Calculated properties

Crystal & Space group & experiment & Method & Calculated E_g^dir [eV] \\
\hline
K2Ga6Se7 & P-6 & - & r²SCAN+rVV10 & 2.02 \\
CuHgSI & Pmc21 & - & HSE06 & 1.65 \\
CeO₄Ti & I4₁/amd, No. 141 & - & HSE06 & 3.45 \\
BiClO₂Pb & I4mm, No. 107 & BiClO2Pb (alloy, I4/mmm): band gap = 2.55 eV (optical absorption edge) & HSE06 & 2.85 \\
PbICl & C2/m & - & HSE06 & 2.95 \\
NbO₆Re & R3, No. 146 & - & HSE06 & 3.23 \\
Br₄ClGaSn₂ & I4/mcm, No. 140 & - & HSE06 & 3.30 \\
Bi4Te2O9Br2 & P4mm & - & HSE06 & 3.42 \\
ThTa2O7 & C2/m & - & HSE06 & 4.27 \\
CdLi₂Se₂ & R3m, No. 160 & - & HSE06 & 2.47 \\
HgLiTe₂Tl & I4̄m2, No. 119 & - & HSE06 & 1.66 \\
MgMoO₄·H₂O & P1̄, No. 2 & - & HSE06 & 5.81 \\